At the PBEsol level, ordered PbSe0.5Te0.5 (R-3m, no. 166) shows a cell volume per atom of 31 Å³ per atom. At the WC level, C (Fd-3m, no. 227) shows a cell volume per atom of 6 Å³ per atom. Experiment gives it a volume of 5.67 Å³/atom (diffraction). At the vdW-DF2 level, InBr (Cmcm) shows a cell volume per atom of 40 Å³ per atom. Measurements on it find a volume of 32.67 Å³/atom (diffraction). According to vdW-DF-C09, CdMg2Cl6 (P-31m, no. 162) has a cell volume per atom of 23 Å³ per atom. According to PET-OMat-S+D3(BJ) (machine-learned potential), TaP2 (C2/m) has a cell volume per atom of 15 Å³ per atom. At the PBE level, Pb3SnSe4 (Pm-3m, no. 221) shows a cell volume per atom of 30 Å³ per atom. At the PBE level, CdGeFe4O8 (F-43m, no. 216) shows a cell volume per atom of 12 Å³ per atom. At the MACE-MPA-0 (machine-learned potential) level, GeTi3O8 (R3m, no. 160) shows a cell volume per atom of 24 Å³ per atom.